Calculations on a neutral In-on-Ga antisite (next to 1 In and 3 S) in InGa3Se2S2 in P3m1, trigonal (supercell size: 32 atoms) with PBE+D3(BJ) yield a computed largest Eg near the Fermi energy of 0.872 eV and a computed energy gap between occupied and unoccupied states of 0.872 eV.

Calculations on a neutral vacant Ga site (4-fold site) in Ga2CS in P3m1, trigonal (+2% biaxial epitaxial strain on (0001) (ordered-phase indexing), 36-atom simulation cell) with HSE06+D3(BJ) yield a computed largest Eg near the Fermi energy of 1.239 eV, a computed energy gap between occupied and unoccupied states of 0.387 eV and a largest on-site spin moment of 0.572 μB.

Calculations on a neutral Te interstitial in Bi3SbTe6 in Cm (30-atom cell) with PBE0 yield a computed largest Eg near the Fermi energy of 1.251 eV and a computed energy gap between occupied and unoccupied states of 1.251 eV.

Calculations on substitutional Sb on the S site (next to 3 Sn) in HfSn3S8 in R-3m, rhombohedral (1 out of 32) with DFT-r2SCAN yield a computed largest Eg near the Fermi energy of 0.287 eV and a computed energy gap between occupied and unoccupied states of 0.287 eV.

Calculations on layered lithium cobalt oxide (at a (0001) biaxial strain of +2%) with PBEsol+U yield a computed largest Eg near the Fermi energy of 2.016 eV and a computed energy gap between occupied and unoccupied states of 2.016 eV.

Calculations on BaZrO3 in I4/mcm with DFT-HSE06 yield a computed largest Eg near the Fermi energy of 4.684 eV and a computed energy gap between occupied and unoccupied states of 4.684 eV. In the lab, BaZrO3 (Pm-3m) shows an optical gap of 4.76 eV (assuming an indirect gap, at an unstated temperature, from a Tauc plot of transmission, on a single crystal).

With DFT-PBEsol, we obtain for Sc3Al2N5 in R-3m a computed largest Eg near the Fermi energy of 0.231 eV and a computed energy gap between occupied and unoccupied states of 0.231 eV.

Calculations on CuPt-ordered InGaP2 in R3m with DFT-HSE06 yield a computed largest Eg near the Fermi energy of 1.486 eV and a computed energy gap between occupied and unoccupied states of 1.486 eV. In experiments on it, the band gap is 1.8 eV (spontaneously ordered sample, approximate value).

With DFT-HSE06, we obtain for a neutral Sn-on-S antisite (next to 2 Hf and 1 Sn) in a sheet of Hf2SnS6 (supercell size: 27 atoms) a computed largest Eg near the Fermi energy of 0.971 eV.

With PBE+D3(BJ), we obtain for wurtzite aluminum arsenide a computed largest Eg near the Fermi energy of 1.665 eV and a computed energy gap between occupied and unoccupied states of 1.665 eV. Experiment gives AlAs (F-43m) a band gap of 2.15 eV (300 K).

With DFT-PBEsol, we obtain for a neutral Hf-on-Ti antisite in ordered Hf0.5Ti0.5O2 in C2/m, monoclinic (supercell size: 36 atoms) a computed largest Eg near the Fermi energy of 2.916 eV and a computed energy gap between occupied and unoccupied states of 2.916 eV. Experimentally, Hf0.5Ti0.5O2 (orthorhombic, Pbcn) has an optical gap of 3.42 eV (nanostructure, nanocrystalline sputtered film, allowed indirect transition, optical transmission).

With revPBE, we obtain for cubic strontium titanate in Pm-3m, cubic a computed largest Eg near the Fermi energy of 1.863 eV and a computed energy gap between occupied and unoccupied states of 1.863 eV. Measurements on it find a band gap of 3.2 eV (bulk).